Computed values

Calculations on hexagonal La₂O₃ (-1.5% equibiaxial strain in (0001)) with PET-OMat-S+D3(BJ) (machine-learned potential) yield a volume of 16 A^3/atom. Experiment gives unstrained La2O3 (Ia-3) a volume of 18.62 Å³/atom (diffraction).